DFT results

According to r2SCAN meta-GGA, YAgSn2S4 [P2/m] has a B/G of 2.44, a longitudinal sound velocity v_L of 4.51 km/s, a shear-wave speed c_s of 2.32 km/s, a mean acoustic wave velocity of 2.60 km/s, a Debye temp. of 272 K and a κ_min of 0.63 W/m-K.
At the r2SCAN+U level, trigonal AgCoIrO6 [#163] (remark: metallic, and in good metals electrons carry most of the heat) shows a B/G of 3.07, a longitudinal sound velocity v_L of 4.62 km/s, a shear-wave speed c_s of 2.20 km/s, a mean acoustic wave velocity of 2.48 km/s, a Debye temp. of 332 K and a κ_min of 1.0 W/m-K.
According to r2SCAN meta-GGA, Ca3ScNi8 [R3m] (remark: metallic, and in good metals electrons carry most of the heat) has a B/G of 2.52, a longitudinal sound velocity v_L of 5.34 km/s, a shear-wave speed c_s of 2.72 km/s, a mean acoustic wave velocity of 3.05 km/s, a Debye temp. of 371 K and a κ_min of 1.0 W/m-K.
According to r2SCAN meta-GGA, cubic Mg2Ni6N [#225] (remark: metallic, and in good metals electrons carry most of the heat) has a B/G of 2.75, a longitudinal sound velocity v_L of 5.97 km/s, a shear-wave speed c_s of 2.96 km/s, a mean acoustic wave velocity of 3.32 km/s, a Debye temp. of 444 K and a κ_min of 1.3 W/m-K.
According to r2SCAN meta-GGA, tetragonal Y4RhIn3 [#123] (remark: metallic, and in good metals electrons carry most of the heat) has a B/G of 2.39, a longitudinal sound velocity v_L of 4.03 km/s, a shear-wave speed c_s of 2.09 km/s, a mean acoustic wave velocity of 2.34 km/s, a Debye temp. of 238 K and a κ_min of 0.54 W/m-K.
According to r2SCAN meta-GGA, cubic CoNiCuAl [#216] (remark: metallic, and in good metals electrons carry most of the heat) has a B/G of 2.21, a longitudinal sound velocity v_L of 5.90 km/s, a shear-wave speed c_s of 3.13 km/s, a mean acoustic wave velocity of 3.50 km/s, a Debye temp. of 462 K and a κ_min of 1.3 W/m-K.
At the r2SCAN meta-GGA level, tetragonal FePd2Cu [#139] (remark: metallic, and in good metals electrons carry most of the heat) shows a B/G of 2.65, a longitudinal sound velocity v_L of 5.15 km/s, a shear-wave speed c_s of 2.58 km/s, a mean acoustic wave velocity of 2.89 km/s, a Debye temp. of 361 K and a κ_min of 1.0 W/m-K.
According to r2SCAN meta-GGA, trigonal CaVSeO6 [#163] has a B/G of 2.20, a longitudinal sound velocity v_L of 6.82 km/s, a shear-wave speed c_s of 3.63 km/s, a mean acoustic wave velocity of 4.06 km/s, a Debye temp. of 530 K and a κ_min of 1.5 W/m-K.
According to r2SCAN meta-GGA, NdCuS2 [P21/c] has a B/G of 1.91, a longitudinal sound velocity v_L of 4.92 km/s, a shear-wave speed c_s of 2.73 km/s, a mean acoustic wave velocity of 3.04 km/s, a Debye temp. of 334 K and a κ_min of 0.79 W/m-K.
According to r2SCAN meta-GGA, orthorhombic MnNi3Zn4 [#71] (remark: metallic, and in good metals electrons carry most of the heat) has a B/G of 2.70, a longitudinal sound velocity v_L of 5.10 km/s, a shear-wave speed c_s of 2.54 km/s, a mean acoustic wave velocity of 2.85 km/s, a Debye temp. of 368 K and a κ_min of 1.1 W/m-K.
According to r2SCAN+rVV10, orthorhombic Cu2HgSnTe2Se2 [#42] has a B/G of 2.85, a longitudinal sound velocity v_L of 3.54 km/s, a shear-wave speed c_s of 1.73 km/s, a mean acoustic wave velocity of 1.94 km/s, a Debye temp. of 193 K and a κ_min of 0.43 W/m-K.
According to r2SCAN meta-GGA, tetragonal TlNi2Se2 [#139] (remark: metallic, and in good metals electrons carry most of the heat) has a B/G of 2.32, a longitudinal sound velocity v_L of 3.08 km/s, a shear-wave speed c_s of 1.61 km/s, a mean acoustic wave velocity of 1.80 km/s, a Debye temp. of 197 K and a κ_min of 0.47 W/m-K. As measured, it has a Debye temperature of 175 K (single crystal, calorimetric, T^3 term of normal-state heat capacity below 4 K).
According to r2SCAN meta-GGA, tetragonal LaHfIn6 [#123] (remark: metallic, and in good metals electrons carry most of the heat) has a B/G of 2.31, a longitudinal sound velocity v_L of 3.50 km/s, a shear-wave speed c_s of 1.84 km/s, a mean acoustic wave velocity of 2.05 km/s, a Debye temp. of 211 K and a κ_min of 0.47 W/m-K.
At the r2SCAN meta-GGA level, tetragonal La2MgIr4Si3 [#115] (remark: metallic, and in good metals electrons carry most of the heat) shows a B/G of 3.27, a longitudinal sound velocity v_L of 4.58 km/s, a shear-wave speed c_s of 2.14 km/s, a mean acoustic wave velocity of 2.40 km/s, a Debye temp. of 273 K and a κ_min of 0.72 W/m-K.
According to r2SCAN meta-GGA, PdPtTeO6 [P-31c] has a B/G of 2.14, a longitudinal sound velocity v_L of 5.41 km/s, a shear-wave speed c_s of 2.90 km/s, a mean acoustic wave velocity of 3.24 km/s, a Debye temp. of 422 K and a κ_min of 1.2 W/m-K.
At the r2SCAN meta-GGA level, monoclinic K4Ti3S14 [#15] shows a B/G of 1.99, a longitudinal sound velocity v_L of 3.74 km/s, a shear-wave speed c_s of 2.05 km/s, a mean acoustic wave velocity of 2.29 km/s, a Debye temp. of 235 K and a κ_min of 0.52 W/m-K.
At the r2SCAN meta-GGA level, Zr4NbC4 [I4/m] (remark: metallic, and in good metals electrons carry most of the heat) shows a B/G of 1.54, a longitudinal sound velocity v_L of 7.47 km/s, a shear-wave speed c_s of 4.41 km/s, a mean acoustic wave velocity of 4.88 km/s, a Debye temp. of 602 K and a κ_min of 1.6 W/m-K.
According to r2SCAN meta-GGA, tetragonal LaNi2GaP [#129] (remark: metallic, and in good metals electrons carry most of the heat) has a B/G of 2.12, a longitudinal sound velocity v_L of 5.36 km/s, a shear-wave speed c_s of 2.89 km/s, a mean acoustic wave velocity of 3.22 km/s, a Debye temp. of 380 K and a κ_min of 0.97 W/m-K.
At the r2SCAN meta-GGA level, monoclinic FeTa2Se4 [#12] (remark: metallic, and in good metals electrons carry most of the heat) shows a B/G of 1.80, a longitudinal sound velocity v_L of 4.10 km/s, a shear-wave speed c_s of 2.32 km/s, a mean acoustic wave velocity of 2.58 km/s, a Debye temp. of 285 K and a κ_min of 0.67 W/m-K.
According to r2SCAN meta-GGA, orthorhombic La4SiO2 [#63] (remark: metallic, and in good metals electrons carry most of the heat) has a B/G of 1.93, a longitudinal sound velocity v_L of 4.61 km/s, a shear-wave speed c_s of 2.55 km/s, a mean acoustic wave velocity of 2.84 km/s, a Debye temp. of 299 K and a κ_min of 0.67 W/m-K.
At the r2SCAN+U level, orthorhombic MnPd3O6 [#65] shows a B/G of 2.90, a longitudinal sound velocity v_L of 6.43 km/s, a shear-wave speed c_s of 3.12 km/s, a mean acoustic wave velocity of 3.51 km/s, a Debye temp. of 468 K and a κ_min of 1.4 W/m-K.
At the r2SCAN meta-GGA level, Sc4Os7Ge6 [Im-3m] (remark: metallic, and in good metals electrons carry most of the heat) shows a B/G of 2.20, a longitudinal sound velocity v_L of 5.17 km/s, a shear-wave speed c_s of 2.75 km/s, a mean acoustic wave velocity of 3.07 km/s, a Debye temp. of 365 K and a κ_min of 0.94 W/m-K.
At the r2SCAN meta-GGA level, monoclinic Pr3ReO8 [#14] shows a B/G of 2.43, a longitudinal sound velocity v_L of 5.39 km/s, a shear-wave speed c_s of 2.77 km/s, a mean acoustic wave velocity of 3.11 km/s, a Debye temp. of 387 K and a κ_min of 1.1 W/m-K.
At the r2SCAN+rVV10 level, orthorhombic Ba2ScAlSe5 [#36] shows a B/G of 1.89, a longitudinal sound velocity v_L of 3.87 km/s, a shear-wave speed c_s of 2.15 km/s, a mean acoustic wave velocity of 2.40 km/s, a Debye temp. of 235 K and a κ_min of 0.49 W/m-K.
According to r2SCAN meta-GGA, tetragonal Pt5Sn2 [#123] (remark: metallic, and in good metals electrons carry most of the heat) has a B/G of 2.95, a longitudinal sound velocity v_L of 4.13 km/s, a shear-wave speed c_s of 2.00 km/s, a mean acoustic wave velocity of 2.24 km/s, a Debye temp. of 257 K and a κ_min of 0.67 W/m-K.
At the r2SCAN meta-GGA level, tetragonal Ti5In2Sn [#139] (remark: metallic, and in good metals electrons carry most of the heat) shows a B/G of 1.69, a longitudinal sound velocity v_L of 5.37 km/s, a shear-wave speed c_s of 3.09 km/s, a mean acoustic wave velocity of 3.43 km/s, a Debye temp. of 385 K and a κ_min of 0.91 W/m-K.
At the r2SCAN+U level, Sr2Mn3O8 [C2/m] shows a B/G of 2.46, a longitudinal sound velocity v_L of 6.57 km/s, a shear-wave speed c_s of 3.37 km/s, a mean acoustic wave velocity of 3.78 km/s, a Debye temp. of 485 K and a κ_min of 1.4 W/m-K.
According to r2SCAN meta-GGA, orthorhombic Cu8SiS6 has a B/G of 2.79, a longitudinal sound velocity v_L of 4.75 km/s, a shear-wave speed c_s of 2.34 km/s, a mean acoustic wave velocity of 2.63 km/s, a Debye temp. of 314 K and a κ_min of 0.85 W/m-K.
According to r2SCAN meta-GGA, tetragonal FeAl2B2 [#127] (remark: metallic, and in good metals electrons carry most of the heat) has a B/G of 1.45, a longitudinal sound velocity v_L of 9.07 km/s, a shear-wave speed c_s of 5.43 km/s, a mean acoustic wave velocity of 6.01 km/s, a Debye temp. of 844 K and a κ_min of 2.5 W/m-K.
At the r2SCAN meta-GGA level, Ba4InGe3 [Pmm2] (remark: metallic, and in good metals electrons carry most of the heat) shows a B/G of 1.60, a longitudinal sound velocity v_L of 3.27 km/s, a shear-wave speed c_s of 1.91 km/s, a mean acoustic wave velocity of 2.12 km/s, a Debye temp. of 192 K and a κ_min of 0.37 W/m-K.
According to r2SCAN+U, tetragonal MnRuO4 [#109] has a B/G of 1.92, a longitudinal sound velocity v_L of 7.51 km/s, a shear-wave speed c_s of 4.16 km/s, a mean acoustic wave velocity of 4.64 km/s, a Debye temp. of 639 K and a κ_min of 1.9 W/m-K.
At the r2SCAN meta-GGA level, rhombohedral Cu2AuSn4 [#166] (remark: metallic, and in good metals electrons carry most of the heat) shows a B/G of 2.91, a longitudinal sound velocity v_L of 3.66 km/s, a shear-wave speed c_s of 1.78 km/s, a mean acoustic wave velocity of 2.00 km/s, a Debye temp. of 215 K and a κ_min of 0.52 W/m-K.